DFT results

hexagonal lanthanum trihydroxide by DFT (r2SCAN) (remark: without LO-TO splitting) → highest optical phonon frequency at Γ 3795 cm⁻¹ [expt.: highest zone-centre phonon 3616 cm⁻¹ (hexagonal, powder, FT-IR)]
GaScBa2Se5 (Cmc21), at 300 kelvin by r²SCAN+rVV10 → lattice thermal conductivity 1.9 W/(m K), lattice thermal conductivity κ_pure of isotopically pure material 2.0 W/(m K), lattice thermal conductivity at a grain size of 100 nm 1.4 W/(m K), phonon thermal diffusivity 1.4 mm²/s, volumetric heat capacity at constant volume 1.42 MJ/(m³ K), heat-capacity-weighted mean anharmonic linewidth relative to frequency (%) 1.6
BeCd4Te5 (I-4), holes in the valence band by r²SCAN + spin-orbit coupling → max. power factor/τ (T = 300 K) 5.9 ×10¹⁰ W/(m K² s), max. power factor/τ (T = 600 K) 17 ×10¹⁰ W/(m K² s), max. power factor/τ (T = 900 K) 29 ×10¹⁰ W/(m K² s)
monoclinic LaTaO4 (P21/c) by DFT (r2SCAN) → centre wavenumber of the strongest Raman band 726 cm⁻¹, percentage of the total Raman spectral area in the strongest line 18, Raman efficiency dS/dΩ of the most intense line 190 ×10⁻⁹ per cm per sr, Raman efficiency summed over all modes 1000 ×10⁻⁹ per cm per sr, mean optical dielectric constant 4.72 [expt.: electronic permittivity 4.63 (monoclinic P21/c, ceramic, 300 K, infrared reflectivity fit)]
GaInMgO4 (R3m) by DFT (r2SCAN) (remark: signs depend on the cell's orientation) → second-harmonic generation coefficient d31 -1.18 pm/V, second-harmonic generation coefficient d33 1.06 pm/V, second-harmonic generation coefficient d22 -0.28 pm/V
bismuth orthoniobate (BiNbO4) (Cmc21), conduction-band electrons by r²SCAN + spin-orbit coupling → Seebeck coefficient at 900 K and a carrier concentration of 1e+18 cm⁻³ -663 μV/K, Seebeck coefficient at 900 K and a carrier concentration of 1e+19 cm⁻³ -465 μV/K, Seebeck coefficient at 900 K and a carrier concentration of 1e+20 cm⁻³ -273 μV/K, Seebeck coefficient at 900 K and a carrier concentration of 1e+21 cm⁻³ -124 μV/K
ordered Cd0.5Zn0.5O (Pmn21) by HSE06 + spin-orbit coupling → thermoelectric power of the undoped crystal at 900 K with density-of-states scattering -790 μV/K
wurtzite gallium monophosphide, at 300 kelvin by DFT (r2SCAN) → phonon frequency at which cumulative κ_lat reaches 50% of the total 66 cm⁻¹, phonon frequency at which cumulative κ_lat reaches 90% of the total 113 cm⁻¹